DFT results

monoclinic AlWO₄ (C2/m), strained +3% in shear between [100] and [010] by SCAN0 -> computed energy band gap 3.3 eV
rhombohedral GeSi₆C (R3m), pressurized to 10 GPa by hybrid DFT (HSE06) -> computed energy band gap 0.0 eV
tetragonal GaCuMg₆ (I4/mmm) by hybrid DFT (HSE06) -> computed energy band gap 0.0 eV
orthorhombic ordered Sn₀.₂Ge₀.₄Si₀.₄ (Imm2) by r2SCAN+SOC (remark: doubtful: the gap is so narrow that the bands may be crossed or inverted) -> computed energy band gap 0.1 eV
orthorhombic Hf₃CN₂ (Immm) by hybrid DFT (HSE06) -> computed energy band gap 0.0 eV
monoclinic ZrO2 (P21/c), -3.6% uniaxial strain along [010] by hybrid DFT (HSE06) -> computed energy band gap 5.5 eV [measured: unstrained ZrO2 (P21/c): band gap 5.5 eV]
trigonal Ga₂HfSc₃C₂ (P3m1) by DFT (LDA) -> computed energy band gap 0.0 eV
Cd3PbSTe3 (P3m1), on the lattice of Cd3HgSTe3 by BEEF-vdW -> computed energy band gap 0.8 eV